Simulation summary

Compound & Symmetry & Case & experiment & Theory & Remark & Result \\
\hline
TiHf2C2N & I4mm & -1.5% uniaxial strain along [110] & - & PBE & - & DOS near E_F (about ±0.2 eV) 0.225 states/eV per atom \\
HfZrSiGe & Pmma & - & - & MACE-MPA-0 (machine-learned potential) & doubtful & V/N 18.5 Å³ per atom \\
hexagonal TiSiC₂ & P6₃mc, hexagonal & -3% uniaxial strain parallel to [0001] & - & LAK & - & strain energy 11.87 meV per atom; stress along the uniaxial loading direction (positive for tension) -10.68 GPa \\
rhombohedral Ga₅P₃Sb₂ & R3m, rhombohedral & - & - & PET-MAD-S 1.6+D3(BJ) (machine-learned potential) & - & incompressibility 67 GPa \\
rhombohedral Sr₂N & R3̄m, rhombohedral & +1.6% uniaxial strain parallel to [0001] & unstrained Sr2N (R-3m): a = 3.85 Å, density 3.547 g/cm³ (X-ray) & PBEsol & - & a 3.788 Å; c-axis lattice parameter 21.01 Å; theoretical density 3.612 g/cm3; average nearest-neighbor distance ⟨d_NN⟩ 2.578 Å; minimum first-shell distance around Sr 2.578 Å; longest Sr–neighbour distance in the first coordination sphere 2.578 Å \\
hexagonal VMoSe₄ & P6̄m2, hexagonal & - & - & PBE & doubtful: it includes the strain energy of another functional's geometry & heat of formation -0.68 eV/atom \\
orthorhombic Ti₇ZrN₄ & Amm2, orthorhombic & - & - & PET-MAD-S 1.6 (machine-learned potential) & - & lowest zone-center optical phonon frequency (negative if imaginary) 100.0 cm-1 \\
trigonal CdPbSe₂ & P3m1, trigonal & - & - & rSCAN & - & conduction-band effective mass 0.37 m_e \\
triclinic V₂MnP₄O₁₄ & P1̄, triclinic & - & - & PBE+U & - & a 4.876 Å; unit-cell parameter b 7.027 Å; c-axis lattice parameter 7.897 Å \\
trigonal WNbS₂Te₂ & P3m1, trigonal & +1.5% uniaxial strain parallel to [112̄0] & - & PBE+D3(BJ) & - & mean transverse strain ε_trans -0.286 % \\
GeSi2N4 & Pm & -2% uniaxial strain along [010] & - & LDA & - & strain energy 7.034 meV per atom; stress along the uniaxial loading direction (positive for tension) -9.776 GPa \\
orthorhombic FeMgF₄ & Cmmm, orthorhombic & - & - & PBEsol & without LO-TO splitting & top zone-centre optical mode 509 cm-1 \\
rhombohedral Ba₂NI & R3̄m, rhombohedral & - & - & SevenNet-0 (machine-learned potential) & - & V/N 32.4 Å³ per atom \\
tetragonal Y₂GaScN₄ & P4̄2m, tetragonal & - & - & PET-OMat-S (machine-learned potential) & - & incompressibility 122 GPa \\
tetragonal Ge₂SiN₄ & I4̄2d, tetragonal & -3% uniaxial strain parallel to [100] & - & MACE-MPA-0+D3(BJ) (machine-learned potential) & - & V/N 10.8 Å³ per atom \\
Pb2HfTiO6 & I4mm & - & - & LDA & doubtful: it includes the strain energy of another functional's geometry & heat of formation -2.71 eV/atom \\
MnSb2O4 & P42/mbc & - & - & r2SCAN & - & total magnetic moment per atom 0.00 μB/atom \\
zinc blende InP & - & +2.4% (001) biaxial strain & unstrained InP (F-43m): volume 25.41 Å³/atom (diffraction) & GFN1-xTB (tight binding) & - & V/N 27.1 Å³ per atom \\
wurtzite CrSe & - & - & CrSe (P63/mmc): volume 17.97 Å³/atom (diffraction) & PBE & - & V/N 24.5 Å³ per atom \\
monoclinic FeLiOF₂ & C2/c, monoclinic & - & - & PBE+U & - & V/N 11.3 Å³ per atom \\
tetragonal ZnCoPb₂O₄ & P4/mmm, tetragonal & - & - & r2SCAN & - & DOS near E_F (about ±0.2 eV) 0.293 states/eV per atom; DOS spin polarization near E_F -53.74 %; max. atomic spin moment m_s 2.177 μB \\
orthorhombic TaScBa₂O₆ & Amm2, orthorhombic & - & - & PBE & - & heat of formation -3.13 eV/atom \\
SnSiGe2 & P-4m2 & - & - & r2SCAN & doubtful: differences from other cells or methods may come from unequal k-meshes, smearings or other settings & shear modulus (VRH average) 47.02 GPa; Young's modulus E in the Hill approximation 114.5 GPa; C11 137.5 GPa; C12 19.56 GPa; C13 44.31 GPa; C33 116.5 GPa \\
orthorhombic Al₂MoB₂ & Imm2, orthorhombic & - & - & PBEsol & - & V/N 12.4 Å³ per atom \\
tetragonal SnTiSr₂O₆ & P4/mmm, tetragonal & shear strain of +6.75% between the [110] and [001] directions & - & PET-OMat-S (machine-learned potential) & - & strain energy 16.96 meV per atom; τ_shear 6.198 GPa \\
β-Si₃N₄ & - & +1.2% (0001) biaxial strain & unstrained Si3N4 (amorphous): band gap 5.0 eV (298 K) & WC & - & computed energy band gap 4.33 eV \\
monoclinic AlGa₃In₂As₆ & Cm, monoclinic & - & - & PBEsol & - & V/N 24.5 Å³ per atom \\
rhombohedral B₆N₅As & R32, rhombohedral & at 1.5 gigapascals & - & rev-vdW-DF2 & - & harmonic average of the effective mass of holes over crystal directions 0.450 m_e \\
BaSrHfGeO6 & F-43m & - & - & LDA (VWN) & - & computed energy band gap 4.20 eV \\
hexagonal MoWS₂Se₂ & P6̄m2, hexagonal & -1% uniaxial strain parallel to [11̄00] & - & LDA & doubtful & conduction-band effective mass 0.63 m_e \\
monoclinic ZrHfO₄ & Pc, monoclinic & -2.4% equibiaxial strain in (001), other strain components zero & - & PBEsol & - & strain energy 20.23 meV per atom; half-trace of the in-plane stress tensor (compression negative) -12.28 GPa \\
orthorhombic WVTi & Imma, orthorhombic & - & - & revPBE & - & computed energy band gap 0.00 eV \\